Calculated properties

Y₂WIr₃ [No. 194]
functional: r²SCAN
real part of the dielectric constant at a wavelength of 633 nm: 6.2
optical dielectric constant (imaginary part, 633 nm): 22

FeV₂O₆ [No. 2]
functional: r2SCAN+U
magnetization M: 0.00 μB per atom

Mg₁₄ZnIn [No. 123]
functional: r²SCAN
stiffness coefficient c11: 73.4 GPa
stiffness coefficient c12: 16.9 GPa
stiffness coefficient c13: 35.1 GPa
stiffness coefficient c33: 54.7 GPa
stiffness coefficient c44: 27.3 GPa
stiffness coefficient c66: 14.9 GPa

La3ScIr8 [R3m]
functional: r²SCAN
worst-axis ρ_0λ: 33.0 ×10⁻¹⁶ Ω m²

C₈H₂₄Ge₂InP [No. 2]
functional: r²SCAN
electronic band gap at the r2SCAN level without SOC: 4.17 eV

Ba₃Ir₃In [No. 63]
functional: r²SCAN
number of 5p electrons per barium atom in filled states: 6.0
occupied Ba 5p band center relative to the Fermi level: -13.74 eV
number of 5d electrons per iridium atom in filled states: 8.3
occupied Ir 5d band center relative to the Fermi level: -2.32 eV
number of 5s electrons per indium atom in filled states: 1.5
occupied In 5s band center relative to the Fermi level: -5.93 eV

CuTeF₆ [No. 9]
functional: r2SCAN+U
average partial charge on copper by Bader partitioning: 1.44 e
average partial charge on tellurium by Bader partitioning: 2.82 e
average partial charge on fluorine by Bader partitioning: -0.71 e

ZrSnF₆ [No. 225]
functional: r2SCAN + spin-orbit coupling
r2SCAN+SOC band gap: 4.58 eV

Sr₃Ir₂O₇ [No. 13]
functional: r²SCAN
stiffness coefficient c11: 269 GPa
stiffness coefficient c12: 109 GPa
stiffness coefficient c13: 108 GPa
stiffness coefficient c22: 202 GPa
stiffness coefficient c23: 133 GPa
stiffness coefficient c33: 211 GPa

KNdPdO3 [C2/m]
functional: r²SCAN
number of 2p electrons per oxygen atom in filled states: 5.0
O 2p-band center vs. VBM (occupied states): -2.83 eV

Rb2PbCd2Se4 [C2/m]
functional: r2SCAN shifted to the HSE06 gap + spin-orbit coupling
refractive index at 589 nm in a direction 36° from the a axis: 2.73
refractive index (589 nm, 16° from c): 2.81
refractive index n_b at 589 nm: 2.89

Ca2Rh5AlSi2 [P4/mbm]
functional: r²SCAN
remark: metallic, and in good metals electrons carry most of the heat
bulk modulus divided by modulus of rigidity: 2.29
longitudinal sound velocity v_L: 5.70 km s⁻¹
transverse speed of sound: 2.99 km s⁻¹
Debye-averaged speed of sound: 3.35 km s⁻¹
Debye temp.: 398 K
κ_min: 1.0 W/m·K

KBiP₄O₁₂ [No. 14]
functional: r²SCAN
stiffness coefficient c44: 44.1 GPa
stiffness coefficient c55: 28.6 GPa
stiffness coefficient c66: 36.0 GPa
stiffness coefficient c15: -6.7 GPa
stiffness coefficient c25: -14.6 GPa
stiffness coefficient c35: -14.6 GPa

Pb₂Cu₁₀O₄(SeO₃)₄Cl₇ [No. 8]
functional: r2SCAN+rVV10
cell volume per atom: 17.2 Å^3/atom
observed: Pb2Cu10O4(SeO3)4Cl7 (C2/m): volume 17.64 Å³/atom (293 K, diffraction)

SrBiCuTe3 [P21/m]
functional: r2SCAN+rVV10
Sr-site V_zz: 1.68 ×10²¹ V/m²
η_Q(Sr): 0.53
magnitude of e²qQ/h at the Sr site: 12.4 MHz
highest ν_NQR(Sr): 2.02 MHz
Bi-site V_zz: -14.0 ×10²¹ V/m²
η_Q(Bi): 0.47

NaTm(SO₄)₂ [No. 11]
functional: r2SCAN shifted to the HSE06 gap
static index of refraction (electronic only): 1.62
ion-clamped dielectric constant: 2.63
refractive index at 589 nm: 1.63
long-wavelength refractive-index anisotropy: 0.053
birefringence (λ = 589 nm): 0.055
V-number: 79